{"compound": "MoAsBr", "space_group": "R3m", "system": "at 1 GPa", "method": "PBE+D3(BJ)", "volume change [%]": -1.759}
{"compound": "zinc-blende HgSe", "space_group": "F-43m", "method": "PBEsol", "D_calc [g cm⁻³]": 7.999, "nearest-neighbor distance averaged over all atoms [angstrom]": 2.661, "a [angstrom]": 6.146, "mean Se-site bond distance (CN = 4) [angstrom]": 2.661, "experiment": "density = 8.24 g/cm³ (zincblende, calculated from unit cell), a = 6.085 Å (zincblende, 293 K)"}
{"compound": "WZ InP", "method": "GW (G₀W₀@PBEsol)", "computed energy band gap [eV]": 0.92, "experiment": "InP (P63mc): band gap = 1.42 eV (nanostructure, 300 K, photoluminescence)"}
{"compound": "Na1 O1", "space_group": "Immm", "system": "(010) biaxial strain, ε = -1.2%", "method": "PBE", "volume [Å3/atom]": 13.4, "experiment": "unstrained Na1 O1 (P-62m): volume = 12.40 Å³/atom (diffraction)"}
{"compound": "Ge1 O2 Pb1", "space_group": "Cmc2_1", "method": "LDA", "remark": "doubtful", "hole conductivity effective mass (directional harmonic mean) [mₑ]": 2.117}
{"compound": "Ba1 O6 Pb1 Ti2", "space_group": "Amm2", "system": "+1.5% biaxial strain parallel to (001), zero out-of-plane strain", "method": "PBEsol", "remark": "doubtful", "hole conductivity effective mass (directional harmonic mean) [mₑ]": 1.401}
{"compound": "Ca1 Ga2 Si2 Zr1", "space_group": "Imm2", "method": "PBE", "heat of formation [eV atom⁻¹]": -0.38}
{"compound": "Cu1 Sn1", "space_group": "P6/mmm", "system": "+2.4% biaxial strain parallel to (0001), zero out-of-plane strain", "method": "PBEsol", "average DOS within approximately ±0.2 eV of the Fermi level [states/eV per atom]": 0.411, "strain energy [meV per atom]": 11.81, "half-trace of the in-plane stress tensor (compression negative) [GPa]": 4.097}
{"compound": "Al2 B4 N3 P1 Sb2", "space_group": "Pm", "method": "MACE-MPA-0 (machine-learned potential)", "heat of formation [eV atom⁻¹]": -0.23}
{"compound": "Nb1 Re1 S2 Te2", "system": "free-standing 2D crystal, strained +1.2% along both in-plane axes", "method": "HSE06", "remark": "doubtful", "conduction band minimum below the vacuum level [eV]": 3.54}
{"compound": "S3 Zr1", "space_group": "P2_1/m", "system": "(001) biaxial strain, ε = -1%", "method": "r2SCAN+D3(BJ)", "softest optical mode frequency at q = 0 (negative if unstable) [1/cm]": 83.51}
{"compound": "As1 In2 N1", "space_group": "P3m1", "method": "CHGNet 0.3.0 (machine-learned potential)", "remark": "doubtful: it relaxed to a cell whose proportions differ from the given one's by over 8%", "softest optical mode frequency at q = 0 (negative if unstable) [1/cm]": 27.17}